DFT results

With BLYP+U, we obtain for MnMgF₄ [#65] (under uniaxial strain of +1% in the [010] direction) a magnetic moment of 0.8 μB per atom.
With GGA-PBEsol, we obtain for WTaN₂ [#25] ((010) in-plane biaxial strain of +0.5%) (remark: without LO-TO splitting) a highest zone-center phonon of 594 cm⁻¹.
Calculations on bcc Pb with GGA-PBE yield a volume of 32 Å³ per atom. Experimentally, Pb (Fm-3m) has a volume of 30.33 Å³/atom (diffraction).
Calculations on a 2D form of Hf₂S₃Se (uniaxial ΔL/L_0 = +3% along the in-plane direction orthogonal to a shortest lattice vector) with RPBE yield an electron affinity of 4.9 eV.
Calculations on Al₄Ni₂W₃ [#21] with PET-OMat-S (machine-learned potential) yield a volume of 14 Å³ per atom.
Calculations on Ge₄SSe₃ [#6] ((001) in-plane biaxial strain of -2.4%) with rev-vdW-DF2 (remark: doubtful: the gap is so narrow that the bands may be inverted) yield a hole mass (harmonic mean over directions) of 0.289 m_e.
With PBE+D3, we obtain for LiInO [#123] a volume of 13 Å³ per atom.
With PET-OMat-S+D3(BJ) (machine-learned potential), we obtain for rhombohedral NbLiO₃ [#161] (ε = +1.6% along [0001], all other strain components zero) an energy relative to the unstrained cell of 1.899 meV/atom and a uniaxial stress, positive in tension of 3.533 GPa.
With GGA-PBE, we obtain for MnP-type PdSi a longest distance from Pd to its first shell of neighbours of 2.927 Å.
With DFT-LDA, we obtain for WMo₂NbS₈ [#187] (remark: doubtful: it includes the strain energy of another functional's geometry) a formation energy of -1.1 eV per atom.
Calculations on Ga2AlP2As [P3m1] with GGA-PBE yield an elastic constant C33 of 150.8 GPa, an elastic constant C44 of 40.88 GPa and a hole mass (harmonic mean over directions) of 0.182 m_e.
With PET-OMat-S (machine-learned potential), we obtain for cubic SrMoO3 [Pm-3m] a longitudinal speed of sound in a polycrystal of 6.217 km/s, a transverse speed of sound in a polycrystal of 3.010 km/s and an elastic Debye temperature of 423.5 K. Experimentally, it has a Debye temperature of 510 K (polycrystal, 89% dense, from elastic constants, ultrasonic pulse-echo sound speeds).
Calculations on BiCo₂AuO₄ [#12] (under biaxial strain of -3% in the (001) plane, other dimensions fixed) with GGA-PBEsol yield a density of states within about 0.2 eV of the Fermi level of 0.295 states/eV per atom and a mean in-plane stress, positive in tension of -13.49 GPa.
Calculations on TaTiGe₄ [#22] ((100) in-plane biaxial strain of -0.5%) with MACE-MPA-0 (machine-learned potential) yield an energy relative to the unstrained cell of 0.934 meV/atom and a mean in-plane stress, positive in tension of -1.866 GPa.
Calculations on NbInO₄ [#12] with DFT-LDA (remark: doubtful) yield an electron effective mass of 3.16 electron masses.
Calculations on ZnO ((0001) in-plane biaxial strain of -3%) with Tersoff (force field) yield a lowest optical phonon at the zone centre (negative if imaginary) of -83.73 cm⁻¹.
With GGA-PBE, we obtain for Nb₃TaN₄ [#5] (ordered C2 structure with 44% unlike-atom pairs) (remark: doubtful: it includes the strain energy of another functional's geometry) an energy relative to the C2 order with 50% unlike pairs of -0.752 meV/atom.
Calculations on ReWSr₂O₆ [#225] with rSCAN (remark: doubtful: it includes the strain energy of another functional's geometry) yield a formation energy of -2.4 eV per atom.
With r²SCAN, we obtain for SrO₂ [#65] (pressure: 4 GPa) a density of 4.793 g/cm³, a mean distance to the nearest neighbour of 1.864 Å and a shortest distance from Sr to another atom of 2.548 Å. Measurements on SrO2 (I4/mmm) at ambient pressure find a density of 4.78 g/cm³.
With revPBE, we obtain for tetragonal TiPbO₃ [#99] (under biaxial strain of +2.4% in the (100) plane, other dimensions fixed) an energy relative to the unstrained cell of 6.825 meV/atom and a mean in-plane stress, positive in tension of 2.922 GPa.
Calculations on ZrCrAgS₄ [#10] (at the lattice parameters of AgCrZrSe₄) with GGA-PBEsol yield a theoretical band gap of 0.6 eV.
Calculations on Ti2WMoC4 [C2/m] (+3% biaxial strain in the (001) plane) with r²SCAN yield a volume of 11 Å³ per atom.
With PBE+D3(BJ), we obtain for InCuCl₄ [#166] a lattice constant a of 5.344 Å, a lattice constant c of 16.50 Å, a density of 3.909 g/cm³ and a mean distance to the nearest neighbour of 2.247 Å.
Calculations on B2 AlRu (under uniaxial strain of +1.6% in the [001] direction) with GGA-PBEsol (remark: without LO-TO splitting) yield a highest zone-center phonon of 322 cm⁻¹.
Calculations on Ti₄Si₃Ge [#10] (under uniaxial strain of +1.5% in the [100] direction) with PET-MAD-S 1.6 (machine-learned potential) yield a volume of 15 Å³ per atom.
Calculations on CaTiO3 [R3m] with GGA-PBEsol yield a volume of 11 Å³ per atom. As measured, CaTiO3 (Pnma) has a volume of 11.18 Å³/atom (diffraction).
Calculations on Fe₂BiLaO₆ [#146] ((0001) in-plane biaxial strain of +1%) with SevenNet-0 (machine-learned potential) yield a volume of 13 Å³ per atom.
With GGA-PBEsol, we obtain for LuTlS₂ [#166] a volume of 24 Å³ per atom.
With GGA-PBE, we obtain for a sheet of NbMoSe4 (-0.8% biaxial strain in its plane) a density of states within about 0.2 eV of the Fermi level of 0.682 states/eV per atom, an energy relative to the unstrained cell of 1.794 meV/atom and a mean in-plane stress, positive in tension of -0.906 N/m.
With GGA-PBEsol, we obtain for NiRuSi₂ [#4] (under uniaxial strain of -0.8% in the [001] direction) a volume of 12 Å³ per atom.
Calculations on cubic perovskite VSrO₃ (AFM, alternating (111) planes) with HSEsol (remark: doubtful: a missing or small moment may come from starting with too little spin, or none) yield a largest spin moment on one atom of 0.000 μB.
With GFN1-xTB (tight binding), we obtain for WMoS3Se [Cm] (-1.5% biaxial strain in the (100) plane) (remark: doubtful: it relaxed to a cell whose proportions differ from the given one's by over 8%) a hole mass (harmonic mean over directions) of 0.928 m_e, an energy relative to the unstrained cell of 5.181 meV/atom and a mean in-plane stress, positive in tension of -3.240 GPa.